Simulation summary

We ran HSE06 on monoclinic Cu₃AgIn₄Te₈ in #8 (remark: doubtful) and found that its theoretical band gap is 0.22 eV.
When a (100)-oriented surface of tetragonal InSnBi in #107 (slab thickness = 9.0 Å) is calculated with r2SCAN+SOC, the theoretical band gap is 0.00 eV.
We ran optB88-vdW on a (010) film of CaPtGa₂ (film thickness ~10 Å) and found that its theoretical band gap is 0.00 eV.
We ran r2SCAN on a (100)-oriented surface of tetragonal CaCu₂Al₂ in #129 (slab thickness = 4.1 Å) and found that its theoretical band gap is 0.00 eV.
When a (110)-oriented surface of tetragonal Hf₃TaMn₄ in #123 (slab thickness = 10.9 Å) is calculated with PBEsol, the theoretical band gap is 0.00 eV.
We ran LDA on rhombohedral Pb₂Cd₂SnSe₅ in #166 and found that its theoretical band gap is 0.29 eV.
When the (110) surface of TaWGe2Si2 in P4/mmm (9.3 Å film) is calculated with HSE12s+SOC, the theoretical band gap is 0.00 eV.
When a (100)-oriented surface of orthorhombic Sr₂Pd₂Ga in #43 (slab thickness = 5.1 Å) is calculated with r2SCAN, the theoretical band gap is 0.00 eV.
We ran HSE03 on a (010)-oriented surface of monoclinic YScN₂ in #12 (slab thickness = 14.9 Å) and found that its theoretical band gap is 0.84 eV.
We ran r2SCAN on a (100)-oriented surface of monoclinic Sc₅GeSe₅ in #12 (slab thickness = 17.1 Å) and found that its theoretical band gap is 0.00 eV.
In the lab, bulk MoIr (Pmma) shows a band gap of 0 eV (a metal, no gap). When the (110) surface of MoIr in P4/mmm (9.7 Å film) is calculated with HISS+SOC, the theoretical band gap is 0.00 eV.
We ran HSE06 on a (110)-oriented surface of tetragonal ordered Sr₀.₅Ca₀.₅O in #123 (slab thickness = 12.4 Å) and found that its theoretical band gap is 3.65 eV.
As measured, bulk Cu2SiS3 (Cc) has a band gap of 2.56 eV (powder). When a (100)-oriented surface of orthorhombic Cu₂SiS₃ in #36 (slab thickness = 16.2 Å) is calculated with HSEsol, the theoretical band gap is 2.67 eV.
Experimentally, bulk ZnTa2O6 (Pbcn) has a band gap of 4.36 eV. We ran HISS on a (100)-oriented surface of orthorhombic ZnTa₂O₆ in #44 (slab thickness = 5.6 Å) and found that its theoretical band gap is 6.16 eV.
We ran HSE06 on tetragonal ordered Rb₀.₈K₀.₂F in #139 and found that its theoretical band gap is 7.56 eV.
We ran HSE06 on Rh2WO6 in P42/mnm and found that its theoretical band gap is 1.22 eV.
We ran r2SCAN on a (001) film of CdSn₄Se₅ (~15 Å thick ({100} of the parent cubic lattice), outermost Se replaced by S) and found that its theoretical band gap is 0.00 eV.
As measured, bulk PtTe (R-3m) has a band gap of 0 eV (a metal, no gap). When a (101)-oriented surface of tetragonal PtTe in #131 (slab thickness = 10.2 Å) is calculated with HISS, the theoretical band gap is 0.80 eV.
We ran HSE06 on a (110)-oriented surface of tetragonal Nb₄Ir₅Zn in #123 (slab thickness = 8.1 Å) and found that its theoretical band gap is 0.00 eV.
When tetragonal Rb₂TiBr₄Cl₂ in #139 is calculated with HSE06, the theoretical band gap is 2.72 eV.
Experimentally, bulk RuO2 (rutile, P42/mnm) has a band gap of 0 eV (metallic, no gap). When a (100)-oriented surface of monoclinic RuO₂ in #12 (slab thickness = 6.9 Å) is calculated with vdW-DF-cx, the theoretical band gap is 0.00 eV.
Experiment gives BeS (F-43m) a band gap of 5.5 eV. When trigonal BeS in #164 is calculated with HSE06+D3, the theoretical band gap is 4.65 eV.
We ran HISS on the (010) surface of Sn3GeSi2 in Cm (4.2 Å film, hydrogen-capped) and found that its theoretical band gap is 2.77 eV.
We ran LDA on a (001)-oriented surface of monoclinic Mn₃Co₂ in #15 (slab thickness = 5.8 Å) (remark: doubtful) and found that its theoretical band gap is 0.00 eV.
When monoclinic InAl₄As₂Sb₃ in #8 is calculated with CAM-B3LYP, the theoretical band gap is 4.35 eV.
We ran HSE06 on a (100)-oriented surface of tetragonal AgAl in #123 (slab thickness = 7.1 Å) and found that its theoretical band gap is 0.00 eV.
We ran HSE06 on the (110) surface of Ag3Cu7 in P4/mmm (4.0 Å film) and found that its theoretical band gap is 0.00 eV.
We ran PBEsol on ScCuOS in P4/nmm (remark: doubtful: the cells may differ in a second way, such as a distortion that only some of them made, so their differences needn't come from the stated change) and found that its theoretical band gap is 1.51 eV.
We ran HISS on monoclinic Au₃CuIn in #14 and found that its theoretical band gap is 0.00 eV.
When the (100) surface of AuAg2 in Immm (8.5 Å film) is calculated with r2SCAN+SOC, the theoretical band gap is 0.00 eV.
When orthorhombic ZrRuCoAl in #44 is calculated with HISS, the theoretical band gap is 1.00 eV.
We ran HSE06 on orthorhombic Nb₁₁W in #71 and found that its theoretical band gap is 0.00 eV.